DFT results

When Ca2Fe2O5 (Pnma) is measured, a = 5.426, c = 5.597 Å (powder, 295 K, X-ray Rietveld refinement, on the paper's own axes). DFT (PBE) gives brownmillerite-type Ca$_{2}$Fe$_{2}$O$_{5}$ a unit cell dimension a of 5.479 Å, a b lattice parameter of 14.810 Å and a c-axis lattice parameter of 5.579 Å.

Measurements on BaSi2O5 (Pnma) find a = 13.512, b = 7.69, c = 4.634 Å (diffraction, on the paper's own axes). r2SCAN+D3 gives sanbornite (BaSi$_{2}$O$_{5}$) a unit cell dimension a of 13.512 Å, a b lattice parameter of 7.668 Å and a c-axis lattice parameter of 4.597 Å.

DFT (PBE) predicts that GdAlO3 perovskite [Pnma] (remark: in its own antiferromagnetic order) has a magnetic moment of 0.00 μB/atom.

Experiment gives MgTe2O5 (Pbcn) a static permittivity of 10.5 (ceramic, at 5.3 GHz). DFT (PBE) predicts that MgTe$_{2}$O$_{5}$ [#60] has a total (electronic + ionic) dielectric constant of 15.8.